Calculated properties

Compound & Symmetry & Case & measured & Method & Remark & Volume [Å³/atom] \\
\hline
Rh4Sn3Pb5 & P-43m, cubic & under uniaxial strain of +2.4% in the [110] direction & - & rMS-RPBEl & - & 23 \\
TaVNi6 & Cmmm, orthorhombic & under uniaxial strain of +1% in the [100] direction & - & DFT (r2SCAN) & - & 12 \\
ordered Si0.5Ge0.25Sn0.25 & Fmm2, orthorhombic & under uniaxial strain of +1.5% in the [001] direction & - & PET-OMat-S (machine-learned potential) & - & 26 \\
B2NP & P3m1, trigonal & P = 16 GPa & - & PET-OMAD-S (machine-learned potential) & - & 8 \\
SiBiS3 & P-31m & - & - & r2SCAN+rVV10 & - & 24 \\
ordered MgInI0.5Br1.5Cl & Fmmm, orthorhombic & - & - & DFT (r2SCAN) & - & 29 \\
Y2LuAlO & P4/mmm & at 5 GPa & - & DFT (r2SCAN) & - & 19 \\
chalcopyrite ZGP & - & - & volume = 20.05 Å³/atom (diffraction) & r2SCAN+D3(BJ) & - & 20 \\
PtPd2 & Cmcm, orthorhombic & under uniaxial strain of -3% in the [001] direction & - & DFT (r2SCAN) & - & 15 \\
ordered ZrTe0.5Se0.5 & Imma, orthorhombic & - & - & DFT-PBEsol & doubtful: it relaxed to a cell whose proportions differ from the given one's by over 8% & 23 \\
NaAg2AuS2 & C2/m, monoclinic & - & - & DFT-PBEsol & doubtful: it relaxed to a cell whose proportions differ from the given one's by over 8% & 24 \\
SrCd2H6 & P-31m, trigonal & - & - & DFT (r2SCAN) & - & 14 \\
ordered In0.5Al0.5As0.25Sb0.75 & Pmm2, orthorhombic & - & - & PET-OMAD-S (machine-learned potential) & - & 30 \\
Ti2GaN MAX phase & - & - & - & DFT (r2SCAN) & - & 13 \\
PdAg3Zn4 & P4/mmm & - & - & DFT-PBEsol & - & 15 \\
MgScV2N & P4/mmm & - & - & optB88-vdW & - & 14 \\